Computed values

formula & symmetry & functional & remark & result & experiment \\
\hline
BaNb2O6 & C2/m & r²SCAN & - & theoretical lowest direct bandgap 4.061 eV & BaNb2O6 (C2221): band gap 3.84 eV (powder, diffuse reflectance) \\
Hf$_{3}$Zr$_{2}$S$_{9}$Te & Cm, no. 8 & TM & doubtful: it includes the strain energy of another functional's geometry & E$_{form}$ -1.58 eV/atom & - \\